{"formula": "Ba3Mg3Sn8", "sg": "Immm", "xc": "r2SCAN", "mean atomic volume [Å3/atom]": 32.1}
{"formula": "Zr2SbSe6", "sg": "C2/m", "xc": "r2SCAN+rVV10", "mean atomic volume [Å3/atom]": 26.6}
{"formula": "CsNaFeBr4", "sg": "P-1, no. 2", "xc": "r2SCAN+U+rVV10", "mean atomic volume [Å3/atom]": 33.1}
{"formula": "Ge2ON2", "sg": "Cc, no. 9", "experiment": "Ge2ON2 (Cmc21): volume 13.68 Å³/atom (diffraction)", "xc": "r2SCAN", "mean atomic volume [Å3/atom]": 13.1}
{"formula": "C10H17O2PS", "sg": "C2, no. 5", "xc": "r2SCAN+rVV10", "mean atomic volume [Å3/atom]": 9.0}
{"formula": "TaNb2O7F", "sg": "Cmmm, no. 65", "xc": "r2SCAN", "mean atomic volume [Å3/atom]": 12.1}
{"formula": "Ta5VMo4", "sg": "P4/mmm, no. 123", "xc": "r2SCAN", "mean atomic volume [Å3/atom]": 16.6}
{"formula": "IrCuZn2", "sg": "Cmmm, no. 65", "xc": "r2SCAN", "mean atomic volume [Å3/atom]": 13.1}
{"formula": "Mo3RhN", "sg": "Pm-3m", "xc": "r2SCAN", "mean atomic volume [Å3/atom]": 13.4}
{"formula": "La2Rh4AuSn3", "sg": "P-4m2, no. 115", "xc": "r2SCAN", "mean atomic volume [Å3/atom]": 21.5}
{"formula": "BaLaCuTeSeS", "sg": "Pnma, no. 62", "xc": "r2SCAN+rVV10", "mean atomic volume [Å3/atom]": 26.9}
{"formula": "LiH2As3O9", "sg": "P21/c", "experiment": "volume 12.15 Å³/atom (293 K, diffraction)", "xc": "r2SCAN", "mean atomic volume [Å3/atom]": 12.3}
{"formula": "BaSrPdAg", "sg": "Amm2", "xc": "r2SCAN", "mean atomic volume [Å3/atom]": 31.3}
{"formula": "C2H9AgN2O2", "sg": "P21/c", "xc": "r2SCAN+rVV10", "mean atomic volume [Å3/atom]": 8.6}
{"formula": "CsCu2F4", "sg": "I41/a, no. 88", "xc": "r2SCAN", "mean atomic volume [Å3/atom]": 17.1}
{"formula": "TiV3Zn2C2", "sg": "P3m1, no. 156", "xc": "r2SCAN", "mean atomic volume [Å3/atom]": 12.2}
{"formula": "NaCaTmBr6", "sg": "P-31c", "xc": "r2SCAN+rVV10", "mean atomic volume [Å3/atom]": 31.3}
{"formula": "Sc5IrPt4", "sg": "P4/mmm, no. 123", "xc": "r2SCAN", "mean atomic volume [Å3/atom]": 17.5}
{"formula": "CsTlPuO4", "sg": "Imma", "xc": "r2SCAN+U", "mean atomic volume [Å3/atom]": 21.5}
{"formula": "BaYbCdSb2", "sg": "Cmc21", "xc": "r2SCAN+rVV10", "mean atomic volume [Å3/atom]": 32.2}
{"formula": "LaMgZn2", "sg": "P63/mmc, no. 194", "xc": "r2SCAN", "mean atomic volume [Å3/atom]": 22.5}
{"formula": "LaYAu2Bi4", "sg": "P4mm, no. 99", "xc": "r2SCAN+rVV10", "mean atomic volume [Å3/atom]": 26.6}
{"formula": "Ti8Au2C3N3", "sg": "P-3m1, no. 164", "xc": "r2SCAN", "mean atomic volume [Å3/atom]": 11.7}
{"formula": "NpPtSb", "sg": "F-43m, no. 216", "xc": "r2SCAN", "mean atomic volume [Å3/atom]": 24.9}
{"formula": "eta-W3Mn3C", "xc": "r2SCAN", "mean atomic volume [Å3/atom]": 12.8}
{"formula": "Fr3(B12H12)At", "sg": "R-3m, no. 166", "xc": "r2SCAN", "mean atomic volume [Å3/atom]": 15.3}
{"formula": "W3MoTe2Se4S2", "sg": "P3m1, no. 156", "xc": "r2SCAN+rVV10", "mean atomic volume [Å3/atom]": 21.1}
{"formula": "MgAu4Ge", "sg": "C2/c, no. 15", "xc": "r2SCAN", "mean atomic volume [Å3/atom]": 17.7}
{"formula": "Fr5PuO6", "sg": "C2/m, no. 12", "xc": "r2SCAN+U", "mean atomic volume [Å3/atom]": 25.1}
{"formula": "Y2Ag2Al3", "sg": "C2/m, no. 12", "xc": "r2SCAN", "mean atomic volume [Å3/atom]": 20.5}
{"formula": "Mn4AlGe", "sg": "Pmc21, no. 26", "xc": "r2SCAN", "mean atomic volume [Å3/atom]": 14.2}
{"formula": "La2Ga3Si", "sg": "Fmmm, no. 69", "xc": "r2SCAN", "mean atomic volume [Å3/atom]": 23.1}